Computed values

Task: estimate the PBEsol0 result for CdMg3Te4 (P-4m2).
Answer: computed bandgap energy 3.37 eV
Experiment gives CdMg3Te4 (alloy, F-43m) a band gap of 2.8 eV (film).

Task: estimate the GGA-PBEsol result for Sn2CaSrO6 (I-42m, no. 121) (on the lattice of SrCaRu2O6).
Answer: computed bandgap energy 3.27 eV